First-principles data

| Crystal | Space group | Case | Functional | Remark | Atomic volume [Å³ per atom] | experiment |
|---|---|---|---|---|---|---|
| Sr3Sc2O6 | I4/mmm | - | SG4 | - | 14.9 | - |
| C2HBr5 | Pnma | at 1.5 GPa | PET-OMat-S+D3(BJ) (machine-learned potential) | - | 22.6 | - |
| Sr2Zn2As3 | C2/m | -1.2% biaxial strain in the (001) plane | N12 | - | 22.8 | unstrained Sr2Zn2As3 (C2/m): volume = 23.86 Å³/atom (173 K, diffraction) |
| Rb2MgIBr3 | Immm | at 1.5 GPa | HSE | - | 35.3 | - |
| 6H-zinc sulfide | - | - | HSE | - | 19.9 | ZnS (8-layer polytype, P63mc): volume = 19.71 Å³/atom (diffraction) |
| Co5Ga6 | Immm | +2% uniaxial strain along [100] | GGA-PBEsol | - | 12.5 | - |
| Ga2SiO5 | Pnma | at 3 GPa | MACE-MPA-0 (machine-learned potential) | - | 11.4 | - |
| YRh2P2 | P4/nmm | - | r²SCAN | - | 15.9 | - |
| Sr2AgSb | Fm-3m | - | HSE | - | 31.7 | - |
| Nb11V | Cmmm | - | GGA-PBEsol | - | 17.2 | - |
| MnNiAl2 | P4/mmm | - | MACE-MPA-0 (machine-learned potential) | - | 12.6 | - |
| TcPt3O6 | Cmmm | -3% biaxial strain in the (010) plane | PET-MAD-S 1.6 (machine-learned potential) | doubtful: it relaxed to a cell whose proportions differ from the given one's by over 8% | 11.0 | - |
| MoCr3Al2C2 | P3m1 | +1% biaxial strain in the (10-10) plane | HSEsol | - | 11.2 | - |
| FeCo3Ni | Pmm2 | - | GGA-PBEsol | not the ground state | 10.4 | - |
| Mg2AgAlTe4 | I-42m | -1% biaxial strain in the (100) plane | r²SCAN | - | 32.0 | - |
| Hf3Ga2 | P4/mbm | - | GGA-PBEsol | - | 18.7 | - |
| C6H6N2O2Te | P-1 | at 1 GPa | r²SCAN+D3(BJ) | - | 10.6 | - |
| PuB12 | Fm-3m | - | PET-OMat-S (machine-learned potential) | - | 8.0 | - |
| BaAs | P63/mmc | - | optPBE-vdW | - | 36.3 | - |
| Y4InGaN2 | P-6m2 | - | BEEF-vdW | - | 20.8 | - |
| chalcopyrite cadmium tin arsenide | - | +1% uniaxial strain along [100] | r²SCAN | - | 28.5 | - |
| SrHgAs | P-6m2 | - | HSE | - | 27.6 | - |
| PbMn2F6 | P-31m | no spin | SCAN+rVV10 | - | 13.4 | - |
| cubic cesium lead bromide | Pm-3m | - | SCAN | - | 41.4 | volume = 40.45 Å³/atom (diffraction) |